DFT results

Crystal & Space group & Case & Theory & V/N [Å³/atom] & expt. \\
\hline
CdBr2 & Pa-3 & - & r²SCAN+rVV10 & 26.7 & - \\
Zn₄TiZr & F4̄3m & - & r2SCAN meta-GGA & 15.7 & - \\
Co₂Fe₆Ta₃Sc & P3m1 & - & r2SCAN meta-GGA & 13.6 & - \\
NiMgLa₂O₅ & P2₁/m & - & r²SCAN+U & 13.4 & - \\
Mn₆Nb₆Ge₄BAs & P6̄2m & - & r2SCAN meta-GGA & 14.8 & - \\
GeSe₃S & Pbcm & - & r²SCAN+rVV10 & 28.4 & - \\
MgCu₅O₈ & P1̄ & - & r2SCAN meta-GGA & 10.2 & - \\
Ta₁₀Ca₂₁Te₄₁ & C2/m & no spin & r2SCAN meta-GGA & 31.3 & - \\
RhAg₂CO₂F₆ & P1̄ & - & r²SCANh & 16.4 & - \\
rock-salt MnO & Fm-3m & - & r²SCAN+U & 10.9 & volume = 10.97 Å³/atom (diffraction) \\
NbTi₂Cs₂Te₅ & P6̄m2 & - & r2SCAN meta-GGA & 30.6 & - \\
FeTc₃Th₂ & C2/m & no spin & r2SCAN meta-GGA & 18.6 & - \\
Nb₃RhO₁₀ & Pm & - & r2SCAN meta-GGA & 12.0 & - \\
Au₂PtO₅ & P2₁/c & - & r2SCAN meta-GGA & 13.0 & - \\
Ba3Fe2B4C4AsP & Aea2 & - & r2SCAN meta-GGA & 15.5 & - \\
BiInHfSe & P3̄m1 & - & r²SCAN+rVV10 & 25.7 & - \\
Ni2CoMoO6 & P-1 & - & r²SCAN+U & 10.5 & - \\
CoC₄ & P3̄m1 & - & r²SCAN+rVV10 & 6.7 & - \\
Ba2NiAs2 & Immm & - & r2SCAN meta-GGA & 26.4 & - \\
Cu5FeIn6O13 & P-6m2 & - & r²SCAN+U & 13.3 & - \\
Al₂MgGeO₆ & R3̄ & - & r2SCAN meta-GGA & 9.1 & - \\
YRhWO6 & P21/c & - & r2SCAN meta-GGA & 12.4 & - \\
Fe₂MgSr & P4/nmm & - & r2SCAN meta-GGA & 24.2 & - \\
Pd₄Ge₃Te₅ & R3 & - & r²SCAN+rVV10 & 21.7 & - \\
MoPO₄ & Cmcm & - & r²SCAN+U & 11.8 & - \\
Ag2IrGa & P4/nmm & - & r2SCAN meta-GGA & 15.8 & - \\
SbSiTe₄ & P1̄ & - & r²SCAN+rVV10 & 34.1 & - \\
ScLaSr₃N₄ & P2₁/c & - & r2SCAN meta-GGA & 19.3 & - \\
Bi₂GeSe₅ & C2/c & - & r²SCAN+rVV10 & 28.9 & - \\
Al₄Zn₂CuPd₃Fe₂ & P3̄m1 & - & r2SCAN meta-GGA & 13.3 & - \\
GaMn₂ & I4/mmm & - & r2SCAN meta-GGA & 14.5 & - \\
ZrMg₃O₅ & Pc & - & r2SCAN meta-GGA & 10.5 & - \\